Calculated properties

crystal & space group & functional & calculated minimum vertical gap between the valence and conduction bands [eV] & observed \\
\hline
nickel tungstate (NiWO4) & P2/c & r2SCAN+U & 3.28 & NiWO4 (P2/c): smallest direct gap = 3.0 eV (nanostructure, UV-Vis-NIR absorbance) \\